DFT results

Formula & Space group & Case & Theory & Remark & Result & lab value \\
\hline
HfZrCN & P-6m2 & -1% biaxial strain in the (0001) plane & AM05 & - & atomic volume 11.9 Å³/atom & - \\
orthorhombic cesium tin bromide & - & - & LAK & - & average electron effective mass 0.67 m₀ & - \\
rhombohedral B1 In1 Sb2 & No. 146 & - & r²SCAN+D3(BJ) & - & density of states within about 0.4 eV of the Fermi energy 0.393 states/eV per atom & - \\
WMoS2Se2 & P-6m2 & -0.75% uniaxial strain along [1-100] & PBE+D3(BJ) & without LO-TO splitting & highest Γ-point phonon frequency 426 1/cm & - \\
orthorhombic As3 Ga1 In2 & No. 63 & under an applied pressure of 6 GPa & AM05 & - & atomic volume 20.3 Å³/atom & - \\
Mo2Se3Te & P3m1 & +1.5% biaxial strain in the (0001) plane, other dimensions held & HSE06@PBE & - & calculated VBM–CBM gap 1.01 eV & Mo2Se3Te (alloy, P63/mmc): optical gap = 1.42 eV (1 layer, photoluminescence peak) \\
cubic cobalt(II,III) oxide & - & (111) plane strained biaxially by +0.8% & PW91 & - & calculated minimum direct band gap 0.245 eV & - \\
trigonal Nb2 Se5 Te3 W2 & No. 156 & (0001) plane strained biaxially by +0.5% & rev-vdW-DF2 & - & lattice parameter along the a axis 3.479 angstrom; cell length c 26.53 angstrom; theoretical density 7.948 g/cm³; average distance from each atom to its closest neighbor 2.630 angstrom; shortest W–X distance (X in the first shell) 2.567 angstrom; distance from tungsten to the furthest atom in its first coordination sphere 2.741 angstrom & - \\